Calculated properties

ZnAlSbTe (space group #160) / HSE06+D3 / total magnetic moment per atom: 0.00 μ_B/atom
ScHf (space group #187) / r2SCAN / cell volume per atom: 23.1 Å³/atom
parascandolaite (potassium magnesium fluoride) / r²SCAN+rVV10 / cell volume per atom: 12.4 Å³/atom [experiment: volume 12.70 Å³/atom (diffraction)]
In17Mo2TcSbO36 (space group P1) / HSE06 / theoretical energy gap: 2.18 eV
Fe2Cu (space group Fmmm) / r2SCAN / cell volume per atom: 11.7 Å³/atom
ordered TiGe₀.₅Si₁.₅(1 0 0) surface (space group #38) / r2SCAN / surface energy per unit area: 1.45 J m⁻²
KBaB₆Se (space group #20) / r2SCAN / cell volume per atom: 16.0 Å³/atom
SrCu₂O₃ (space group #65) / r²SCAN+U / volumetric mass density: 5.50 g/cm^3 / energy above the lowest-energy combination of other phases: 10 meV atom⁻¹
NaPbBi₇Si₆O₂₄ (space group #143) / HSE06 / theoretical E_g^dir: 4.22 eV
TlTiTaO₅ (space group #62) / r2SCAN / volumetric mass density: 7.34 g/cm^3 / energy above the lowest-energy combination of other phases: 36 meV atom⁻¹ / E_coh per atom: 6.38 eV per atom
KSc₂Hf₂N₅ (space group #166) / r2SCAN / total magnetic moment per atom: 0.00 μ_B/atom
Ga₉O₁₀ (space group #2) / a learned potential, on a structure that the potential relaxed and DFT didn't / volume after relaxation with a machine-learning interatomic potential instead of DFT: 11.55 Å³/atom / E_f (MLIP energy and geometry, not DFT-relaxed): -1.800 eV per atom / ΔE_MLIP vs. competing phases (MLIP-relaxed, not DFT-relaxed): 204 meV atom⁻¹
NaGaOS (space group #36) / HSE06 / theoretical E_g^dir: 4.19 eV
MgWN₂ (space group #187) / r2SCAN / E_form: -1.05 eV per atom
KSc2OTe2 (space group P4/mmm) / PBEsol / volumetric mass density: 4.47 g/cm^3 / energy above the lowest-energy combination of other phases: 21 meV atom⁻¹ / DOS(E_F): 0.41 per eV per atom
Sc₂V₄O₉ (space group #165) / HSE06 / E_form: -3.06 eV per atom